DFT results

crystal, space group, system, theory, EA [eV], lab value
Sn2Ge2SeTe3, Cm, "(010) surface, 10.8 Å film", PBE, 4.1, -
GaAl2PAs2, P3m1, "(11-20) surface, 5.9 Å film", r²SCAN, 5.0, -
α-germanium selenide, -, "free-standing 2D crystal, 1-layer", PBE0@PBE, 2.9, GeSe (Pnma): electron affinity 4.27 eV (ionisation energy less the band gap)
Al2PAs, R3m, "(11-20) surface, 5.9 Å film", HSE03, 5.0, -
MgGeN2, R3m, "(11-20) surface, 9.6 Å film", PBEsol, 4.2, -
Bi₂O₂ClBr, P2₁/m, "free-standing 2D crystal, 1-layer", HSE06@PBE, 4.5, -
rhombohedral indium monoselenide, -, "free-standing 2D crystal, 1-layer", LDA, 4.5, "InSe (layered, R3m): electron affinity 4.45 eV (few layers)"
tungstenite (tungsten disulfide), P6₃/mmc, "free-standing 2D crystal, 1-layer", r²SCAN, 3.9, "WS2 (R3m): electron affinity 3.62 eV (film, 1 layer, inverse photoemission with UPS)"
SnCd2F6, I4/mmm, "(100) surface, 5.9 Å film", optB88-vdW, 4.4, -
quartz (silica), P3₂21, "(0001) surface plane, 9.2-Å-thick slab", PBE, 4.8, "SiO2 (amorphous): electron affinity 0.9 eV (300 K, approximate)"
In2O3, C2/m, "(100) surface, 17.4 Å film", HSE06@PBE, 5.3, In2O3 (Ia-3): electron affinity 4.5 eV
wurtzite magnesium sulfide, -, "(10-10) surface plane, 10.5-Å-thick slab", LAK, 2.6, -
lautite (CuAsS), -, "(010) surface plane, 5.6-Å-thick slab", RPBE, 3.8, -
wurtzite zinc sulfide, -, "(10-10) surface plane, 13.1-Å-thick slab", HSE06@PBE, 3.4, ZnS (phase not stated): electron affinity 3.9 eV (300 K)
nickel bromide, -, free-standing 2D crystal, LDA, 5.5, -
O1-NiO2, P-3m1, "sheet, 1 layer", vdW-DF, 7.3, -